Calculated properties

crystal; symmetry; system; theory; remark; result; lab value
Sc3ZnN (10-10); No. 167; 3.5 Å thick film; PET-OMAD-S+D3(BJ) (machine-learned potential); -; surface formation energy 1.9 J/m^2; -
La2NiZnO6; No. 12; neutral H_i, 40 atoms per supercell; DFT-r2SCAN; -; maximum host-atom displacement Δr_max 0.470 Å; -
Sr2MnO3F; P4/nmm; (100) surface, 9.5 Å film; HSE12s; "not the ground state; doubtful: it includes the strain energy of another functional's geometry"; surface formation energy 0.9 J/m^2; -
LaAt3; No. 63; freestanding sheet, 2 ML; rVV10; -; electron affinity (EA) 4.0 eV; -
HfNbTi3C5; I4mm; Zr substituting for Hf, 1 in 5; DFT-HSE06; -; density of electronic states g(E) within roughly 0.4 eV on either side of the Fermi level 0.163 states/eV per atom; -
HfZr3Bi4; No. 59; Ta_Hf, 1/4 substitution; DFT-r2SCAN; -; density of electronic states g(E) within roughly 0.4 eV on either side of the Fermi level 0.547 states/eV per atom; -
NiCuAl4; No. 164; -; MS0; -; density of electronic states g(E) within roughly 0.2 eV on either side of the Fermi level 0.334 states/eV per atom; -
ZrTi3N2 (0 1 0); No. 38; 13.9 Å thick film; DFT-PBEsol; -; surface formation energy 2.3 J/m^2; -
Co3C2Se2O10; C2/m; Ir substituting for Co (site 1 of 2), 1 in 6; DFT-r2SCAN; -; "cell length a 9.283 Å; b 6.423 Å; unit-cell edge length c 7.537 Å; average of the 6 shortest interatomic distances from the doping site 2.060 Å; ΔV_atom/V_atom -1.988 %"; -
KEuPdO3 (1 0 0); No. 12; 18.9 Å thick film; DFT-HSE06; -; E_vac − E_VBM 3.9 eV; -
CaNiAsN; No. 129; -; r2SCAN+rVV10; -; atomic volume 15 A^3/atom; -
V2MoB4; Immm; (100) surface, 7.5 Å film; r2SCAN+SOC; -; work function 4.7 eV; -
WMoAs2Br2; No. 156; -; DFT (LDA); -; "calculated maximum bandgap in the neighbourhood of the Fermi energy 0.464 eV; calculated electronic gap between occupied and empty levels 0.464 eV"; -
Co7Ga3; C2/m; -; DFT-HSE06; doubtful: it includes the strain energy of another functional's geometry; formation energy per atom -0.2 eV/atom; -
Nb3Ti5C8; No. 160; Sc_Ti (site 4 of 5), Sc doping level: 6.67%; DFT-HSE06; -; density of electronic states g(E) within roughly 0.4 eV on either side of the Fermi level 0.197 states/eV per atom; -
Mg4Pt4Zn3In; No. 215; -; DFT-PBEsol; -; atomic volume 19 A^3/atom; -
Zr3Ti3Ge2Si (10-10); No. 189; 18.2 Å thick film; HISS; -; density of electronic states g(E) within roughly 0.2 eV on either side of the Fermi level 0.459 states/eV per atom; -
GaTaO4 (gallium orthotantalate); No. 109; neutral Ta_Ga, 48 atoms per supercell; DFT-r2SCAN; -; "calculated maximum bandgap in the neighbourhood of the Fermi energy 2.494 eV; calculated electronic gap between occupied and empty levels 0.455 eV"; undoped GaTaO4 (P2/c): band gap 4.61 eV (powder, diffuse reflectance)
Ag3GaAl2; Pmmn; neutral H interstitial, 24-atom cell, from the pure elements; DFT-PBEsol; -; formation energy E_f 0.8 eV; -
LiZn2GaSe4; I-42m; -; PBEsol+U; -; atomic volume 22 A^3/atom; -
Zr3Au (1 1 0); No. 123; 9.0 Å thick film; DFT-PBEsol; -; work function 3.9 eV; -
CaSiN2 (calcium silicon nitride); No. 122; (1 1 0) face, 3.7 Å thick film; DFT-HSE06; -; "mean nearest-neighbor separation 1.820 Å; film thickness t from the outermost nuclear positions 2.324 Å; minimum atomic pair distance r_min 1.636 Å"; -
TaMo8; I4/mmm; -; EAM (force field); -; "polycrystalline shear modulus in the Voigt-Reuss-Hill approximation 116.2 GPa; isotropic Young's modulus in the Voigt–Reuss–Hill (VRH) scheme 302.8 GPa; C11 423.3 GPa; C12 172.0 GPa; C13 171.3 GPa; C33 420.4 GPa"; -
InBN2; I-42d; (110) surface, 4.8 Å film; DFT-HSE06; -; E_vac − E_VBM 5.2 eV; -